{"compound": "monoclinic WAuSe4", "space_group": "P2/m", "system": "on the lattice of CrAuSe4", "method": "r²SCAN", "density of states within about 0.4 eV of the Fermi level [states/eV per atom]": 0.424, "highest zone-centre vibration of the computed cell [cm⁻¹]": 226.2}
{"compound": "monoclinic LaTe2", "space_group": "P2_1/c", "method": "GGA-PBEsol", "volume [Å³ per atom]": 30.8, "experimental value": "LaTe2 (P4/nmm): volume = 31.74 Å³/atom (diffraction)"}